DFT results

compound & space group & method & result & measured \\
\hline
Pt3HgO6 & #65 & GGA-PBEsol & G_VRH 69.84 GPa; Young's modulus (Voigt–Reuss–Hill average) 189.2 GPa; isotropic Poisson ratio (VRH) 0.355; isotropic aggregate VP 5.016 km/s; speed of sound (shear waves, polycrystal) 2.379 km/s & - \\
L21 Co2MnGa & - & PET-OMat-S (machine-learned potential) & G_VRH 101.4 GPa; Young's modulus (Voigt–Reuss–Hill average) 260.0 GPa; second-order elastic constant C11 278.6 GPa; second-order elastic constant C12 158.4 GPa; second-order elastic constant C44 144.1 GPa; isotropic Poisson ratio (VRH) 0.282 & - \\
MnFeCo6 & #225 & GGA-PBE & G_VRH 79.45 GPa; Young's modulus (Voigt–Reuss–Hill average) 200.9 GPa; second-order elastic constant C11 196.4 GPa; second-order elastic constant C12 115.2 GPa; second-order elastic constant C44 124.2 GPa; maximum atom-resolved spin moment 2.615 Bohr magnetons & - \\
ZnInPS & #160 & PET-OMAD-S (machine-learned potential) & G_VRH 30.25 GPa; Young's modulus (Voigt–Reuss–Hill average) 78.79 GPa; second-order elastic constant C11 113.1 GPa; second-order elastic constant C12 45.30 GPa; second-order elastic constant C13 38.48 GPa; second-order elastic constant C33 126.9 GPa & - \\
HfTiSO & #156 & SevenNet-0 (machine-learned potential) & G_VRH 47.02 GPa; Young's modulus (Voigt–Reuss–Hill average) 121.9 GPa; second-order elastic constant C11 157.7 GPa; second-order elastic constant C12 37.46 GPa; second-order elastic constant C13 70.01 GPa; second-order elastic constant C33 276.8 GPa & - \\
YMn3V3Ge6 & #183 & PET-OMat-S (machine-learned potential) & G_VRH 97.75 GPa; Young's modulus (Voigt–Reuss–Hill average) 236.5 GPa; second-order elastic constant C11 253.2 GPa; second-order elastic constant C12 61.47 GPa; second-order elastic constant C13 70.12 GPa; second-order elastic constant C33 320.8 GPa & - \\
K4Cl3Br & #166 & PET-MAD-S 1.6 (machine-learned potential) & G_VRH 10.94 GPa; Young's modulus (Voigt–Reuss–Hill average) 27.27 GPa; second-order elastic constant C11 31.76 GPa; second-order elastic constant C12 8.86 GPa; second-order elastic constant C13 13.00 GPa; second-order elastic constant C33 27.64 GPa & - \\
carbon & #148 & PET-OMat-S (machine-learned potential) & G_VRH 471.6 GPa; Young's modulus (Voigt–Reuss–Hill average) 978.0 GPa; second-order elastic constant C11 1058 GPa; second-order elastic constant C12 24.53 GPa; second-order elastic constant C13 43.75 GPa; second-order elastic constant C33 842.3 GPa & C (Fd-3m): Young's modulus 1140 GPa (single crystal, GHz ultrasonic interferometry); C (diamond, Fd-3m): shear modulus 530.6 GPa (300 K) \\